Simulation summary

Calculations on LiCo(CO$_3$)$_2$ (No. 148) with DFT-r2SCAN yield a mean atomic volume of 8.5 Å³ per atom.
With DFT-r2SCAN, we obtain for YScAl2O6 (Pmc21) a mean atomic volume of 9.8 Å³ per atom.
With r2SCAN+rVV10, we obtain for sodium gallium iodide (NaGaI$_2$) (No. 63) a mean atomic volume of 32.5 Å³ per atom.
With vdW-DF-cx, we obtain for PbMgGe$_2$Cl$_{14}$ (No. 147) a mean atomic volume of 30.6 Å³ per atom.
Calculations on K3RhCl6 (P21/c) with DFT-r2SCAN yield a mean atomic volume of 27.7 Å³ per atom.
With DFT-r2SCAN, we obtain for the Ti-Cu-Hg compound TiCuHg$_2$ (No. 119) a mean atomic volume of 17.5 Å³ per atom.
Calculations on calcium rhodium phosphide (CaRh$_2$P$_2$) (No. 139) with DFT-r2SCAN yield a mean atomic volume of 15.6 Å³ per atom.
Calculations on LaAlI (P-3m1) with vdW-DF-cx yield a mean atomic volume of 32.8 Å³ per atom.
Calculations on Na3AsS4 (P-421c) with DFT-r2SCAN yield a mean atomic volume of 22.0 Å³ per atom.
With DFT-r2SCAN, we obtain for cubic Ba2BiTaO6 (Fm-3m) a mean atomic volume of 15.9 Å³ per atom.
With DFT-r2SCAN, we obtain for RbIr2Sb2 (I4/mmm) a mean atomic volume of 26.6 Å³ per atom.
Calculations on LuSnSbO6 (Pna21) with DFT-r2SCAN yield a mean atomic volume of 12.1 Å³ per atom.
With DFT-r2SCAN, we obtain for CaBe2P2 (P-3m1) a mean atomic volume of 16.0 Å³ per atom.
Calculations on zirconium iridium germanide (ZrIrGe) (No. 62) with DFT-r2SCAN yield a mean atomic volume of 16.8 Å³ per atom.
With DFT-r2SCAN, we obtain for the Rh-Ga-Al compound Rh$_2$GaAl (No. 225) a mean atomic volume of 13.3 Å³ per atom.
With r2SCAN+rVV10, we obtain for CaCN2 (R-3m) a mean atomic volume of 14.3 Å³ per atom. When CaCN2 (R-3m) is measured, the volume is 14.54 Å³/atom (diffraction).
With DFT-r2SCAN, we obtain for titanium copper germanide (Ti$_3$Cu$_2$Ge$_3$) (No. 193) a mean atomic volume of 15.1 Å³ per atom.
With DFT-r2SCAN, we obtain for rhodium vanadium oxide (RhVO$_4$) (No. 63) a mean atomic volume of 12.0 Å³ per atom.
With DFT-r2SCAN, we obtain for K$_8$Sb$_2$O$_9$ (No. 12) a mean atomic volume of 20.2 Å³ per atom.
Calculations on barium palladium phosphide (Ba$_4$Pd$_5$P$_3$) (No. 1) with DFT-r2SCAN yield a mean atomic volume of 25.9 Å³ per atom.
Calculations on ThNI (No. 166) with r2SCAN+D4 yield a mean atomic volume of 26.6 Å³ per atom.
Calculations on potassium lithium bismuth antimonide (K$_4$Li$_2$BiSb) (No. 38) with HSE06+D3 yield a mean atomic volume of 33.3 Å³ per atom.
Calculations on the Sr-Sc-Cu compound SrSc$_2$Cu$_7$ (No. 166) with DFT-r2SCAN yield a mean atomic volume of 18.3 Å³ per atom.
With DFT-r2SCAN, we obtain for full-Heusler LuPd$_2$Sn a mean atomic volume of 18.5 Å³ per atom. Measurements on it find a volume of 18.34 Å³/atom (diffraction).